DFT results

| formula | space group | case | theory | remark | result | measured |
|---|---|---|---|---|---|---|
| Sb2Se2Te | - | atomically thin sheet, ε_biax = -3% in plane | SevenNet-0 (machine-learned potential) | - | frequency of the lowest Γ-point optical mode (negative values denote imaginary frequencies) 34.77 cm⁻¹ | - |
| AlGaZnO4 | R3m | +1.5% uniaxial strain along [11-20] | PBE | - | E_strain 0.878 meV atom⁻¹; tension-positive uniaxial stress 1.859 GPa | - |
| AuInNI | R3m, no. 160 | - | r2SCAN+D3(BJ) | - | volume per atom 21.4 Å³ per atom | - |
| RbAgI2 | P-3m1 | - | PBE+D3(BJ) | - | electron effective mass 0.24 m₀ | - |
| GaBSb2 | P3m1 | - | RPBE | - | heat of formation 0.27 eV atom⁻¹ | - |
| rocksalt titanium nitride | - | uniaxially strained by +1% along [001] | GFN1-xTB (tight binding) | - | E_strain 0.932 meV atom⁻¹; tension-positive uniaxial stress 2.541 GPa | - |
| TaNbV2O10 | Pm, no. 6 | shear strain of +2.25% between the [010] and [100] directions | SevenNet-0 (machine-learned potential) | - | E_strain 0.813 meV atom⁻¹; shearing stress (τ) 0.894 GPa | - |
| Al8P5As3 | Pm, no. 6 | - | r²SCAN | - | calculated band gap 2.04 eV | - |
| Cs2TeSe2 | Cmc21 | +1.6% uniaxial strain along [010] | GLLB-SC | doubtful | hole eff. mass (directional harmonic avg.) 2.222 m₀ | - |
| 2H-SiGe | - | biaxial ε∥ = +3.6%, (0001) plane | r²SCAN | - | lattice strain perpendicular to the (0001) planes -0.762 % | - |
| Sn4STe3 | Pm, no. 6 | - | PBE | doubtful: it includes the strain energy of another functional's geometry | heat of formation -0.28 eV atom⁻¹ | - |
| Ge3S5Te | - | atomically thin sheet, at the lattice parameters of Hf3S5Te | PBE | - | average nearest-neighbor distance 2.498 Å; thickness t measured between outermost atomic centres 3.168 Å; d_avg (Ge site to first-shell neighbours) 2.507 Å | - |
| BaSrZr2O6 | Pmm2, no. 25 | - | MACE-MPA-0 (machine-learned potential) | without LO-TO splitting | highest Γ-point phonon frequency 746 cm⁻¹ | - |
| ZrPtS4 | - | sheet, -2% uniaxial strain in its plane, at right angles to a shortest lattice vector | GFN1-xTB (tight binding) | - | frequency of the lowest Γ-point optical mode (negative values denote imaginary frequencies) -40.31 cm⁻¹ | - |
| ZrPtGe | F-43m, no. 216 | - | PET-OMat-S (machine-learned potential) | - | volume per atom 19.9 Å³ per atom | ZrPtGe (Pnma): volume 16.91 Å³/atom (295 K, diffraction) |
| FeNiSn2 | P6/mmm, no. 191 | - | PBEsol | - | heat of formation -0.18 eV atom⁻¹ | - |
| β′-NbRu | - | - | PBE | - | electronic density of states near the Fermi level (within about 0.2 eV) 1.162 states/eV per atom; average Fermi velocity 4.653 10⁵ m/s | - |
| Mg2Ag3In3 | P-6m2, no. 187 | - | PBEsol | - | electronic density of states near the Fermi level (within about 0.2 eV) 0.296 states/eV per atom | - |
| NbSi4C5 | Imm2 | at 4 GPa | PBEsol | - | a 3.087 Å; lattice parameter b 15.91 Å; c-axis lattice parameter 4.406 Å; ρ_calc 4.072 g cm⁻³; average nearest-neighbor distance 1.889 Å; ⟨d⟩ from the Nb site to its 4 NNs 2.089 Å | - |
| Be12Co | I4/mmm, no. 139 | biaxial ε∥ = -1%, (001) plane | PBEsol | - | volume per atom 7.8 Å³ per atom | - |
| CaCuSnO4 | I4mm, no. 107 | at 3 gigapascals | PBEsol | - | volume per atom 11.4 Å³ per atom | - |
| titanium disulfide | P-3m1, no. 164 | - | LDA | - | compression modulus 50 GPa | bulk modulus 45.9 GPa |
| tantalum diselenide | - | atomically thin sheet | LDA | - | electronic density of states near the Fermi level (within about 0.2 eV) 0.616 states/eV per atom | - |
| RuSi2 | Fm-3m, no. 225 | - | SCAN | - | electronic density of states near the Fermi level (within about 0.2 eV) 0.703 states/eV per atom; average Fermi velocity 5.972 10⁵ m/s | - |
| HfTaNbN3 | I4mm, no. 107 | - | SevenNet-l3i5 (machine-learned potential) | doubtful: it relaxed to a cell whose proportions differ from the given one's by over 8% | polycrystalline shear modulus in the Voigt-Reuss-Hill approximation 100.3 GPa; Young's modulus (Voigt–Reuss–Hill average) 258.7 GPa; C11 425.6 GPa; C12 237.5 GPa; C13 120.4 GPa; C33 211.6 GPa | - |
| CrNbTe2O10 | P4, no. 75 | - | PBEsol | - | heat of formation -1.50 eV atom⁻¹ | - |
| Li3Au | Fm-3m, no. 225 | - | PBE | - | frequency of the lowest Γ-point optical mode (negative values denote imaginary frequencies) 162.8 cm⁻¹ | - |
| TiBiFe2O6 | R3, no. 146 | +4.5% biaxial strain in (0001), no Poisson relaxation | PBE | - | calculated band gap 0.00 eV | - |
| AuSbTe2 | R3m, no. 160 | - | MACE-MPA-0 (machine-learned potential) | - | heat of formation -0.11 eV atom⁻¹ | - |
| Na2Ba6BiSbO12 | R-3, no. 148 | - | PBE | - | ρ_calc 5.993 g cm⁻³; average nearest-neighbor distance 2.290 Å; a 10.46 Å; c-axis lattice parameter 12.22 Å; ⟨d⟩ from the Ba site to its 8 NNs 2.852 Å | - |
| Fe13Pt3 | P4/mmm | - | PET-OMat-S (machine-learned potential) | - | heat of formation -0.05 eV atom⁻¹ | - |
| Cd4Zn2SSe5 | P3m1, no. 156 | - | PBEsol | - | heat of formation -0.58 eV atom⁻¹ | - |